DFT results

Calculations on the (11-20) surface plane of ordered Ga0.6Al0.4P in R3m (3.9 Å slab) with PBEsol yield an ionization energy of 5.75 eV.
Calculations on the (010) surface plane of WPSb in Cmc21 (6.0 Å slab) with r2SCAN+rVV10 yield an ionization energy of 4.92 eV.
With HSE06@PBE, we obtain for the (110) surface plane of Cs2SnBr2I4 in Imm2 (19.8 Å slab) an ionization energy of 6.26 eV.
With PBE, we obtain for Sn substituting for V (site 2 of 2) in a sheet of V2MoO8 (1 in 6) (remark: doubtful) an ionization energy of 8.43 eV.
Calculations on the (11-20) surface plane of InGa2P3 in P3m1 (7.9 Å slab) with PBE+D3(BJ) yield an ionization energy of 5.17 eV.
Measurements on SiO2 (amorphous) find an ionisation energy of 9.4 eV. Calculations on the (010) surface plane of SiO2 in Cc (4.4 Å slab) with HSE06@PBE yield an ionization energy of 9.66 eV.
With HSEsol, we obtain for a sheet of InS in P-6m2 (2 layers) an ionization energy of 6.63 eV.
Calculations on the (100) surface of MgZn4O5 in I-4 (7.2 Å film) with r2SCAN yield an ionization energy of 6.20 eV.
With LDA, we obtain for a sheet of MgCaCl4 in P2/m (2 layers) an ionization energy of 8.25 eV.
Calculations on a sheet of GeAsSe with HSE03 yield an ionization energy of 6.11 eV.
With HSE06@PBE, we obtain for the (0001) surface plane of β-Ge3N4 in P63/m (4.7 Å slab) an ionization energy of 6.94 eV.
With PBE, we obtain for the (11-20) surface plane of ordered Ga0.4Al0.6As0.8Sb0.2 in R3m (6.2 Å slab) an ionization energy of 5.10 eV.
Calculations on the (11-20) surface plane of HfOTe in P3m1 (3.5 Å slab) with PBEsol yield an ionization energy of 5.95 eV.
Calculations on the (010) surface plane of RbYCdAs2 in Cmc21 (22.5 Å slab) with PBEsol yield an ionization energy of 3.50 eV.
With PBE, we obtain for a sheet of rhombohedral MoSe2 (layer count 2) (remark: doubtful) an ionization energy of 5.17 eV.
Experimentally, WS2 (R3m) has an ionisation energy of 5.74 eV (film, 1 layer). With PBE, we obtain for a sheet of 3R-WS2 in R3m (layer count 2) (remark: doubtful) an ionization energy of 5.20 eV.
Calculations on the neutral Te vacancy (6-fold site) in a sheet of Sb2Te3 (periodic cell with 35 atoms) with PBE (remark: doubtful) yield an ionization energy of 4.42 eV.
Calculations on the (110) surface plane of ordered InTe0.5S0.5 in Pmn21 (7.8 Å slab) with PBE yield an ionization energy of 5.41 eV.
With HSE06, we obtain for a sheet of In6TeSe2S3 in Cm (layer count 2) (remark: doubtful) an ionization energy of 6.42 eV.
With r2SCAN, we obtain for the (100) surface plane of Li2CaSiO4 in I-42m (5.0 Å slab) an ionization energy of 6.86 eV.
With HSE06, we obtain for a sheet of GeTe an ionization energy of 4.44 eV.
Calculations on the (100) surface plane of α-CsHF2 (9.2 Å slab) with LDA yield an ionization energy of 7.52 eV.
Calculations on a sheet of V3ReS8 with PBE yield an ionization energy of 5.99 eV.
With PBE0@PBE, we obtain for the (110) surface plane of hafnon (HfSiO4) (7.0 Å slab) an ionization energy of 9.51 eV.
Calculations on the (10-11) surface plane of ilmenite LiNbO3 (8.7 Å slab) with PBE yield an ionization energy of 7.32 eV.
With PBE+D3(BJ), we obtain for a sheet of Bi2InSb3Te9 in Cm (2 layers) (remark: doubtful) an ionization energy of 4.82 eV.
Calculations on the (010) surface plane of Li2AgCl3 in Immm (13.1 Å slab) with PBEsol yield an ionization energy of 5.64 eV.
Calculations on the (010) surface plane of MgV2O6 in C2/m (5.2 Å slab) with BLYP yield an ionization energy of 7.35 eV.
Calculations on the (100) surface plane of ordered Si0.5Ge0.5 in C2/m (H-terminated 11.9 Å slab) with PBEsol yield an ionization energy of 4.41 eV.
With SCAN, we obtain for the (001) surface plane of rock-salt MgS (7.8 Å slab) an ionization energy of 5.79 eV.
Calculations on the (11-20) surface plane of SnSi2Ge3 in P3m1 (H-terminated 4.1 Å slab) with PBEsol yield an ionization energy of 4.72 eV.
With r2SCAN, we obtain for the (100) surface plane of ordered Sn0.5Ge0.5O2 in P-421m (6.9 Å slab) an ionization energy of 8.42 eV.